Calculated properties

formula & space group & system & functional & remark & result & expt. \\
\hline
NiPd & Pm-3m & - & PBEsol & - & density 10.83 g/cm³; mean distance to the nearest neighbour 2.543 Å; lattice constant a 2.937 Å; mean distance from the Ni site to its 8 nearest neighbours 2.543 Å & - \\
MnP-type FeP & Pnma, orthorhombic & - & PBE & - & largest spin moment on one atom 0.623 μB & ordered moment = 0.4 μB (for Fe, roughly, by neutron diffraction) \\
Hf3ZrN2 & Amm2 & - & PW91 & - & density of states within about 0.2 eV of the Fermi level 0.441 states/eV per atom & - \\
NbWSn2S8 & Pmm2, orthorhombic & - & LDA & doubtful: it includes the strain energy of another functional's geometry & energy of formation -0.5 eV/atom & - \\
cubic perovskite KMgF3 & Pm-3m, cubic & -0.5% biaxial strain parallel to (110) & PBE & - & volume 13 Å³/atom & unstrained KMgF3 (Pm-3m): volume = 12.70 Å³/atom (diffraction) \\
ZrS & P4/nmm, tetragonal & biaxially strained by +2% in the (100) plane, cell otherwise fixed & PBE & - & density of states within about 0.2 eV of the Fermi level 0.657 states/eV per atom; mean Fermi velocity 5.045 10⁵ m/s; energy relative to the unstrained cell 9.582 meV/atom; mean in-plane stress, positive in tension 4.117 GPa & - \\
orthorhombic CsAgCl2 & - & - & PET-OMat-S (machine-learned potential) & - & energy of formation -1.4 eV/atom & - \\
SnSiGeO6 & P1, triclinic & +1.6% biaxial strain parallel to (010) & LDA & doubtful & hole mass (harmonic mean over directions) 3.942 m_e & - \\
Mn2FeCo & P4mm, tetragonal & +1.5% biaxial strain parallel to (110) & PW91 & - & density of states within about 0.2 eV of the Fermi level 0.919 states/eV per atom; mean Fermi velocity 1.955 10⁵ m/s; spin polarisation near the Fermi level 54.52 %; largest spin moment on one atom 2.635 μB & - \\
In2GaSb3 & I-4m2, tetragonal & - & PBE & without LO-TO splitting & top optical phonon 190 cm-1 & - \\
AlNbO4 & P21/c & at 3 GPa & PW91 & - & hole mass (harmonic mean over directions) 1.577 m_e & - \\
ordered KTa0.5Nb0.5O3 & Fm-3m, cubic & - & r2SCAN & - & energy of formation -2.9 eV/atom & - \\
thortveitite-type Y2Si2O7 & - & -1.5% biaxial strain parallel to (001) & PBEsol & - & volume 13 Å³/atom & unstrained Y2Si2O7 (C2/m): volume = 12.92 Å³/atom (280 K, diffraction) \\
CoFe & P21/m & - & PBEsol & - & density of states within about 0.2 eV of the Fermi level 0.909 states/eV per atom; spin polarisation near the Fermi level -64.74 %; largest spin moment on one atom 2.555 μB & CoFe (Pm-3m): ordered moment = 2.9 μB (for Fe, ordered alloy, neutron diffraction and magnetometer) \\
CuBiCl4 & C2/m, monoclinic & - & r²SCAN+D3(BJ)-ATM & - & calculated smallest direct gap 0.862 eV & - \\
Ti3Ir3Ge2Si & P3, trigonal & lattice fixed to that of Ti3Co3Ge2Si & PBEsol & - & density of states within about 0.2 eV of the Fermi level 0.582 states/eV per atom & - \\
Ti5Nb & Pmmm & -1.2% biaxial strain in the (010) plane & PBE & - & lattice constant a 2.914 Å; lattice constant b 4.048 Å; lattice constant c 8.849 Å; density 5.286 g/cm³; mean distance to the nearest neighbour 2.890 Å; shortest distance from Ti to its first shell of neighbours 2.880 Å & - \\
NbWS4 & P-6m2, hexagonal & external pressure of 1 GPa & PBE+D3(BJ) & - & volume 18 Å³/atom & - \\
SnSi2Ge3 & Cm, monoclinic & Cm ordering & rSCAN & doubtful & mean electron mass 0.09 m_e & - \\
Lu2Si3N4O3 & P-421m, tetragonal & - & PBE & - & elastic Debye temperature 548.0 K & - \\
BiTaTe4 & Pmn21, orthorhombic & -1.6% biaxial strain parallel to (001) & PBE+D3(BJ) & - & energy relative to the unstrained cell 3.857 meV/atom; mean in-plane stress, positive in tension -1.324 GPa & - \\
Be4TiV & F-43m, cubic & - & PBEsol & - & volume 10 Å³/atom & - \\
Hf2ZrVO8 & Cmmm, orthorhombic & -1.2% biaxial strain parallel to (001) & HSE06 & - & largest spin moment on one atom 0.989 μB & - \\
KCrSe2 & R-3m, rhombohedral & - & PBE & - & volume 24 Å³/atom & - \\
HfSiC2 & P3m1, trigonal & ordered P3m1 structure with 12% unlike-atom pairs & optB88-vdW & - & energy of formation -0.3 eV/atom & - \\
NbMo3S8 & Pmm2, orthorhombic & +3% uniaxial strain parallel to [001] & GFN1-xTB (tight binding) & doubtful: it relaxed to a cell whose proportions differ from the given one's by over 8% & calculated band gap 0.0 eV & - \\
In6P3As2Sb & P-4m2, tetragonal & external pressure of 6 GPa & revTPSS & - & calculated smallest direct gap 0.409 eV & - \\
KMgNiO6I & P312, trigonal & +2.4% biaxial strain parallel to (0001) & PBEsol+U & - & largest spin moment on one atom 1.715 μB & - \\
ordered Hf0.5Ti0.5VSi4 & Cm, monoclinic & - & r2SCAN & - & energy of formation -0.4 eV/atom & - \\
Ba2CeWS6 & P4/mmm & - & r²SCAN+rVV10 & doubtful: it includes the strain energy of another functional's geometry & energy of formation -1.6 eV/atom & - \\
GaAlN2 & P4/mmm & +1.6% biaxial strain in the (001) plane & PBEsol & - & lattice constant a 2.974 Å; lattice constant c 4.087 Å; density 5.729 g/cm³; mean distance to the nearest neighbour 2.044 Å; shortest distance from N to its first shell of neighbours 2.044 Å; longest distance from N to its first shell of neighbours 2.103 Å & - \\
NbMoSSe3 & P3m1, trigonal & - & rev-vdW-DF2 & - & volume 20 Å³/atom & - \\